When WP in P6$_{3}$/mmc (started as NiAs type) is calculated with DFT-r2SCAN, the volume is 14.4 Å³ per atom. Experiment gives WP (Pnma) a volume of 14.39 Å³/atom (diffraction).